Simulation summary

Co₂AlSn₂ (No. 164) by DFT (r2SCAN) → volumetric mass density 8.026 g/cm³, ⟨d_NN⟩ 2.535 Å, a-axis length 4.182 Å, length of lattice vector c 5.221 Å, average Sn-site bond length (11 nearest neighbors) 2.806 Å
CoPt (No. 164), biaxially strained by +0.5% in the (0001) plane by EAM (force field) → mean atomic volume 13.1 Å^3/atom; vs expt.: unstrained CoPt (P4/mmm): volume 13.34 Å³/atom (diffraction)
InAl₅Sb₆ (No. 6), biaxially strained by +1% in the (001) plane by DFT (PBEsol) → harmonic mean of the directional hole effective masses 0.159 m_0, E(ε) − E(0) 2.116 meV/atom, average in-plane stress (tensile positive) 1.095 GPa
ScVIr₆ (No. 123), +0.75% [100]/[001] shear strain by DFT (PBEsol) → calculated electronic band gap 0.00 eV
Ba₂Cu₄Sn₃Bi (No. 115), using the Ba₂Pd₄Sn₃Bi cell parameters by HISS → calculated electronic band gap 0.00 eV
Mg₂SnSi₂O₈ (No. 12) by OFR2 → harmonic mean of the directional hole effective masses 2.819 m_0
Mn2CoMg (F-43m), on the lattice of Mn2CoAl by DFT (PBEsol) (remark: doubtful) → net magnetic moment μ 0.26 μ_B/atom
Si₃Se₄ (No. 12), using the Ge₃Se₄ cell parameters by DFT (r2SCAN) → mean density of states in a window of roughly ±0.2 eV centred on E_F 0.297 states/eV per atom
Ge₃SiC₂ (No. 8) by PET-OMat-S (machine-learned potential) (remark: without LO-TO splitting) → ω_max(Γ) 938 1/cm
SiSn (No. 82), biaxially strained by -1.6% in the (001) plane by DFT (PBEsol) → E(ε) − E(0) 4.634 meV/atom, average in-plane stress (tensile positive) -1.771 GPa
TaAs (tantalum monoarsenide) (No. 62) by DFT (r2SCAN) → mean density of states in a window of roughly ±0.2 eV centred on E_F 0.365 states/eV per atom
Zr₂SnSSe₅ (No. 156) by DFT-LDA (remark: doubtful: the gap is so narrow that the bands may be inverted) → electron band mass 0.41 m_0
V₅Cr₃ (No. 123), uniaxial strain ∥ [110]: +2% by DFT (r2SCAN) → a-axis length 2.913 Å, length of lattice vector c 11.73 Å, volumetric mass density 6.855 g/cm³, ⟨d_NN⟩ 2.460 Å, minimum first-shell distance around V 2.447 Å, maximum first-shell bond length around vanadium 3.019 Å
V4CrCN4 (I4mm), on the lattice of Ti4CrCN4 by PBEsol+DMFT → largest long-lived d-shell local moment in the paramagnetic state 2.383 μ_B, largest unscreened (instantaneous) d-shell local moment 2.771 μ_B
BaAl₂ZrO₆ (No. 14), biaxially strained by +2.4% in the (001) plane by DFT (PBEsol) → E(ε) − E(0) 7.918 meV/atom, average in-plane stress (tensile positive) 3.995 GPa
K4Cd4As2BiSb (I4mm), -1.2% biaxial strain in the (110) plane by hybrid DFT (HSE06) → lattice strain Δd/d_0 of the (110) planes 0.527 %
CS2 (Cmce), -2.4% biaxial strain in the (001) plane, other dimensions held by CAM-B3LYP → threshold energy for strong absorption (10 per micrometer) 7.075 eV, 589 nm reflectivity 9.268 %, n at 589 nm 1.875, optical extinction coefficient at a wavelength of 589 nm 0.000, n at 193 nm 2.552, optical extinction coefficient at a wavelength of 193 nm 0.000
LaSe2 (P4/nmm) by AM05 → mean density of states in a window of roughly ±0.2 eV centred on E_F 0.177 states/eV per atom
CsNaHgBi (No. 160) by PET-OMat-S (machine-learned potential) → bulk modulus K 7 GPa
TiNiPtAl (No. 216) by r2SCAN+rVV10 → mean density of states in a window of roughly ±0.2 eV centred on E_F 0.779 states/eV per atom, ⟨v_F⟩ 3.115 10⁵ m/s
FeBiTe (No. 14) by TASK → calculated electronic band gap 0.47 eV
Mg3ZnSeTe3 (P3m1) by DFT (PBEsol) → threshold energy for strong absorption (10 per micrometer) 2.929 eV, 589 nm reflectivity 23.81 %, n at 589 nm 2.896, optical extinction coefficient at a wavelength of 589 nm 0.159, n at 193 nm 1.619, optical extinction coefficient at a wavelength of 193 nm 2.269
NbB (niobium monoboride) (No. 62) by DFT (r2SCAN) → Debye temperature derived from elastic moduli 767.5 K; vs expt.: NbB (Cmcm): Debye temperature 566 K (calorimetric, traces of Nb3B2, low-temperature specific heat)
W₂Si₃Ge (No. 38) by BEEF-vdW (remark: doubtful: it includes the strain energy of another functional's geometry) → formation energy per atom 0.08 eV atom⁻¹
Zr₃NbTa₆Si₈ (No. 1) by DFT (PBEsol) → mean atomic volume 16.1 Å^3/atom
Sr₃Zn₃SeTeS₄ (No. 5) by hybrid DFT (HSE06) → average Zn-site bond length (6 nearest neighbors) 2.836 Å
Ta3V3N10 (Amm2), +1% biaxial strain in the (001) plane, other dimensions held by DFT (PBEsol) → calculated lowest direct bandgap 0.537 eV
Zn2SiO4 (I-42d), -3% uniaxial strain along [001] by DFT (PBEsol) → mean transverse normal strain 1.192 %
CClN (I4mm), at 3 GPa by DFT-LDA → electron band mass 1.16 m_0
face-centered cubic molybdenum by PBEsol+DMFT → largest long-lived d-shell local moment in the paramagnetic state 0.099 μ_B, largest unscreened (instantaneous) d-shell local moment 1.769 μ_B, mass enhancement factor 1.125
face-centered cubic metallic rhodium by CHGNet 0.3.0 (machine-learned potential) → mean atomic volume 14.2 Å^3/atom; vs expt.: volume 13.75 Å³/atom (diffraction)
Ti₁₂FeCo₃ (No. 12), biaxially strained by -2% in the (001) plane by DFT (r2SCAN) → a-axis length 9.969 Å, unit-cell parameter b 8.658 Å, length of lattice vector c 5.454 Å, volumetric mass density 5.776 g/cm³, ⟨d_NN⟩ 2.501 Å, minimum first-shell distance around Fe 2.464 Å